Calculated properties

[HSE06 hybrid DFT] α-NiS (P63/mmc): atomic volume = 13.0 Å³ per atom [observed: volume 13.71 Å³/atom (300 K, diffraction)]
[WC] CdSiN₂ (I4̄2d), -1.5% biaxial strain parallel to (001): calculated Eg = 1.74 eV
[DFT (PBEsol)] ZnHgSeTe (P3m1), +3% biaxial strain in the (001) plane: E(ε) − E(0) = 13.07 meV per atom, ⟨σ∥⟩ (tension positive) = 2.384 GPa
[DFT (PBEsol)] CuNiSn (P42/mmc) (remark: without LO-TO splitting): maximum zone-center phonon frequency (no LO-TO splitting) = 282 cm^-1